Simulation summary

- Na2CdGe2S6 in Cc: r²SCAN mean atomic volume 24.3 Å^3/atom; vs experimental value: volume = 23.99 Å³/atom (296 K, diffraction)